DFT results

HgSiTe (P3m1, No. 156) by N12-SX -> calculated band gap 0.00 eV
beta-cristobalite-type GeO2 (I-42d), +2% biaxial strain in the (001) plane by TASK -> calculated band gap 5.77 eV [expt.: unstrained GeO2 (rutile, P42/mnm): band gap 4.68 eV (10 K, optical absorption)]
SrMgRh2Ge2 (P-3m1), on the lattice of CaMgRh2Ge2 by HSE06 -> calculated band gap 0.00 eV
ZnHOF (Cm) by HSE06 -> calculated band gap 5.15 eV [expt.: ZnHOF (Pna21): optical gap 3.25 eV (298 K, indirect transition assumed in Tauc analysis, UV-Vis Tauc plot)]
VWPt₆ (P6̄m2, No. 187) by PBEsol -> calculated band gap 0.00 eV
SrY2O4 (Fd-3m) by DD-PBE0 -> calculated band gap 6.36 eV [expt.: SrY2O4 (Pnma): band gap 6.1 eV (vacuum-ultraviolet reflectance)]
BeTe (F-43m), -0.75% uniaxial strain along [001] by N12-SX -> calculated band gap 2.65 eV [expt.: unstrained BeTe (F-43m): band gap 2.8 eV]
ScCuIn (P6₃/mmc, No. 194) by r²SCAN -> calculated band gap 0.00 eV
zinc-blende calcium telluride by HSE06 -> calculated band gap 3.85 eV [expt.: CaTe (Fm-3m): optical gap 4.1 eV]
Na₃TaS₂Se₂ (Fmm2, No. 42) by MN12-SX -> calculated band gap 2.72 eV
TiPt₂Se₃Te₃ (P3m1, No. 156) by r²SCAN -> calculated band gap 0.00 eV
BaYAgS₂Se (Cmcm, No. 63) by HSE06 -> calculated band gap 2.35 eV
InGeSbTe₃ (P3m1, No. 156), using the InGeGaTe₃ cell parameters by PBEsol -> calculated band gap 0.00 eV
HfZrSe₂Te₂ (P3̄m1, No. 164), -1% equibiaxial strain in (0001) by r2SCAN+rVV10 -> calculated band gap 0.00 eV
Ta₃Mo (P4/nmm, No. 129) by HSE12+SOC -> calculated band gap 0.00 eV
Hf3Pt2SSe9 (P3m1), +0.5% uniaxial strain along [1-100] by HSE06 -> calculated band gap 0.73 eV
W₃Cr₅ (P4/mmm, No. 123) by HSE06 -> calculated band gap 0.00 eV
vanadium ditelluride (P3̄m1, No. 164), using the SnTe₂ cell parameters by r2SCAN+SOC -> calculated band gap 0.00 eV
CoSr₂I₆ (C2/m, No. 12) by LDA -> calculated band gap 0.00 eV
InAlPSb (Pmm2, No. 25), at 2 GPa by HSE06 -> calculated band gap 0.95 eV
Au₂Ge₂BiSb (Pm, No. 6), uniaxially strained by +1% along [001], zero transverse strain by HSE06 (remark: doubtful: it relaxed to a cell whose proportions differ from the given one's by over 8%) -> calculated band gap 0.00 eV
Al₇N₂P₅ (R3m, No. 160) by r²SCAN -> calculated band gap 0.67 eV
Hg₃ZnSe₄ (R3m, No. 160) by HSE06 -> calculated band gap 0.20 eV
Ti3Ir2CuGa2Al (Amm2) by HISS -> calculated band gap 0.00 eV